First-principles data

* chalcopyrite CuAlS2 in I-42d: r²SCAN static dielectric constant 7.9 [observed: static permittivity 7]
* LiBiTi2O6 in P4mm: PBEsol static dielectric constant 47.3
* CaTlO6I in P312: r²SCAN+D3(BJ)-ATM static dielectric constant 11.6
* ZnHfO3 in R3c: r²SCAN+D3(BJ)-ATM static dielectric constant 26.7